At the PBEsol level, Cd$_4$SSe$_2$Te [R3m, #160] shows a formation energy per atom of -0.52 eV/atom. According to LDA, Ba$_2$LaAsO$_6$ [C2/m, #12] (remark: doubtful: it includes the strain energy of another functional's geometry) has a formation energy per atom of -2.85 eV/atom. According to r²SCAN-L, Ge$_5$C [Imm2, #44] has a formation energy per atom of 0.30 eV/atom. At the HSE06 level, CsBr$_3$ [P-1, #2] shows a formation energy per atom of -1.07 eV/atom. In the lab, CsBr3 (Pnma) shows a formation enthalpy of -432.6 kJ/mol (298.15 K, National Bureau of Standards evaluation of measurements). According to HSE06, HfMoGe$_4$ [C2/m, #12] has a formation energy per atom of -0.23 eV/atom. At the PBEsol level, Na2YInI6 [R3] shows a formation energy per atom of -1.32 eV/atom. At the r2SCAN level, Rh$_2$Sn$_3$Si [Fmm2, #42] shows a formation energy per atom of -0.28 eV/atom. According to r²SCAN+SOC, SrNb2Ir2 [I4/mmm] has a formation energy per atom of -0.50 eV/atom. At the rSCAN level, RuRhPt2 [P4/mmm] (remark: doubtful: it includes the strain energy of another functional's geometry) shows a formation energy per atom of 0.06 eV/atom. According to PBEsol, NaBeSb [P-6m2, #187] has a formation energy per atom of -0.14 eV/atom. At the optB88-vdW level, HfNbRuZn [I4/mmm, #139] shows a formation energy per atom of -0.25 eV/atom. At the PET-MAD-S 1.6 (machine-learned potential) level, Ca3NF3 [Pm-3m] shows a formation energy per atom of -3.13 eV/atom. At the PBEsol level, TiSi$_2$C$_3$ [P6$_3$mc, #186] shows a formation energy per atom of -0.14 eV/atom. At the HSE06 level, ScMnCo$_4$ [F-43m, #216] shows a formation energy per atom of -0.28 eV/atom. According to r²SCAN+rVV10, BeHgCdSe$_3$ [Imm2, #44] (remark: doubtful: it includes the strain energy of another functional's geometry) has a formation energy per atom of -0.55 eV/atom. At the SOGGA level, RbMg4P2Bi [R-3m] shows a formation energy per atom of -0.43 eV/atom. At the PBEsol level, Au$_2$Ga$_2$S$_3$Se [C2, #5] shows a formation energy per atom of -0.37 eV/atom. According to PBEsol, Sr$_2$Al$_4$Te$_5$Se$_3$ [P1, #1] has a formation energy per atom of -0.97 eV/atom. According to SevenNet-l3i5 (machine-learned potential), CoZn$_5$ [R32, #155] has a formation energy per atom of -0.06 eV/atom. At the LDA level, Ta$_3$Nb$_3$Cd$_3$Ag [Amm2, #38] (remark: doubtful: it includes the strain energy of another functional's geometry) shows a formation energy per atom of 0.13 eV/atom. According to r2SCAN, ZnIn$_2$GeN$_4$ [I-42m, #121] has a formation energy per atom of -0.17 eV/atom. At the r²SCAN+D3(BJ) level, ScZr$_2$ZnCu$_2$Al$_3$ [Amm2, #38] shows a formation energy per atom of -0.44 eV/atom. At the SevenNet-0 (machine-learned potential) level, Tl7Sn3 [C2/m] (remark: doubtful: it relaxed to a cell whose proportions differ from the given one's by over 8%) shows a formation energy per atom of -0.01 eV/atom. According to PET-OMat-S+D3(BJ) (machine-learned potential), YScN$_2$ [Pmmn, #59] has a formation energy per atom of -1.98 eV/atom.